| Formula | Symmetry | Case | expt. | Functional | Remark | Result |
|---|---|---|---|---|---|---|
| Sr2MnO2Cl2 | I4/mmm | +0.8% uniaxial strain along [001] | - | HSE06 hybrid DFT | - | maximum local spin moment 4.296 μ_B; ΔE vs. the undeformed cell 0.205 meV atom⁻¹; σ_uniaxial (tensile > 0) 0.464 GPa |
| Ba2LaRuO6 | P-1, triclinic | - | ordered moment 1.96 μB (powder, for Ru, neutron diffraction) | DFT-LDA | not the ground state | maximum local spin moment 1.848 μ_B |
| CdMn2TiO6 | R3, rhombohedral | in the unit cell of CdMn2SnO6 | - | PBEsol+U | - | maximum local spin moment 4.580 μ_B |
| La6IrO12 | R-3, rhombohedral | - | - | vdW-DF-cx | - | maximum local spin moment 1.481 μ_B |